First-principles data

Compound; Space group; Case; Functional; Result; experiment
Cd4Zn4S5Se3; P3m1; -; HSE06; calculated minimum direct band gap 1.598 eV; -
ordered Sn0.5Si0.125Ge0.375; Cm; -; r²SCANh; calculated minimum direct band gap 0.195 eV; -
Hg3Zn3Se4Te2; Cm; under 1 GPa pressure; B1WC; calculated minimum direct band gap 0.724 eV; -
RbIBr2; R-3m; on the lattice of KIBr2; DD-RSH-CAM; calculated minimum direct band gap 4.832 eV; -
AlP; P4_2/mnm; -; GW (G₀W₀@PBE); calculated minimum direct band gap 2.649 eV; AlP (F-43m): smallest direct gap 3.62 eV (experimental value from Madelung's handbook)
Sc2InN3; I4/mmm; under 10 GPa pressure; revPBE0; calculated minimum direct band gap 2.352 eV; -
gamma-InSe; R3m; +4.5% shear strain between [1-100] and [0001]; PBEsol+D3; calculated minimum direct band gap 0.197 eV; unstrained InSe (rhombohedral, R3m): smallest direct gap 1.35 eV
Be2SnZn2Se5; Imm2; -; HSE06; calculated minimum direct band gap 1.307 eV; -
cubic BaF2; Fm-3m; -3% biaxial strain in the (001) plane, other dimensions held; PBE0; calculated minimum direct band gap 10.06 eV; unstrained BaF2 (fluorite, Fm-3m): smallest direct gap 11.0 eV (single crystal, Γ15-Γ1 interband transition, above exciton peak, reflection spectra)
cubic ZnS; -; ε_biax = +1% in the (111) plane, all other strains zero; ωB97X; calculated minimum direct band gap 7.872 eV; unstrained ZnS (cubic, F-43m): band gap 3.8 eV (single crystal)
AgPN2; I-42d; -; mBJ; calculated minimum direct band gap 3.601 eV; -
SnSi7; Cm; +0.8% biaxial strain in the (001) plane; vdW-DF-cx; calculated minimum direct band gap 0.523 eV; -
MgNbVO2F8; Cm; under uniaxial strain of +2.4% in the [100] direction; HSE06+D3(BJ); "calculated minimum direct band gap 4.800 eV; energy relative to the unstrained structure 1.245 meV/atom; tension-positive uniaxial stress 1.115 GPa"; -
Bi2O2Te; I4/mmm; under uniaxial strain of +1% in the [001] direction; HSE06; "calculated minimum direct band gap 1.736 eV; energy relative to the unstrained structure 0.589 meV/atom; tension-positive uniaxial stress 0.895 GPa"; -
Nb4Rh4Ga2BiSb; I-4; in the Nb4Co4Ga2BiSb lattice; HSEsol; calculated minimum direct band gap 0.936 eV; -
vacancy-ordered double perovskite Rb2TeBr6; Fm-3m; in the Cs2TeBr6 lattice; HSE06@PBE; calculated minimum direct band gap 2.951 eV; -
Be2Hg2ZnS5; I-4m2; under uniaxial strain of -1.2% in the [110] direction; DD-PBE0; calculated minimum direct band gap 2.023 eV; -
ordered Mg0.75Zn0.25O; Pm-3m; -; r²SCANh; calculated minimum direct band gap 5.196 eV; -
MgCd2Zn3Se6; Cm; -; LDA; calculated minimum direct band gap 0.771 eV; -
InAlBP3; Pmn2_1; -; HSE06; "calculated minimum direct band gap 1.195 eV; directional harmonic mean hole mass ⟨1/m_h*⟩⁻¹ 0.281 mₑ"; -
Li2BeSiTe4; I-4; at 2 GPa; LDA; calculated minimum direct band gap 2.006 eV; -
CaIn2O4; Fd-3m; -; DD-RSH-CAM; calculated minimum direct band gap 4.995 eV; CaIn2O4 (Pnma): band gap 3.2 eV (powder, approximate, RuO2-loaded photocatalyst)
RbScTe2; R-3m; -; PBEsol; calculated minimum direct band gap 1.266 eV; -
SnCl2; C2/m; -; r²SCAN+rVV10; calculated minimum direct band gap 2.654 eV; SnCl2 (Pnma): band gap 3.9 eV
ordered Cd0.25Zn0.75O; P3m1; -; optB88-vdW; calculated minimum direct band gap 0.222 eV; Cd0.25Zn0.75O (alloy, P63mc): band gap 2.46 eV (film, near-band-edge luminescence)
Ba3SrNb2O9; P-3m1; under uniaxial strain of +2% in the [11-20] direction; HSE06; calculated minimum direct band gap 4.428 eV; -
β-GaS; P63/mmc; +2% uniaxial strain along [11-20]; optB88-vdW; calculated minimum direct band gap 1.068 eV; unstrained GaS (P63/mmc): smallest direct gap 2.79 eV (powder, diffuse reflectance)
Sc2InAlN4; Pm; ε_biax = +1.5% in the (010) plane, all other strains zero; MN15; calculated minimum direct band gap 4.435 eV; -
anatase HfO2; -; -; r2SCAN; calculated minimum direct band gap 5.308 eV; HfO2 (phase not stated): smallest direct gap 5.9 eV
CdI2-type HfS2; -; -; optB88-vdW; calculated minimum direct band gap 1.890 eV; -
rock-salt PbTe; -; under uniaxial strain of +1.5% in the [110] direction; HSE06; calculated minimum direct band gap 1.209 eV; unstrained PbTe (rocksalt, Fm-3m): smallest direct gap 0.32 eV (300 K)
AuSeH; P-1; -; HISS; calculated minimum direct band gap 1.664 eV; -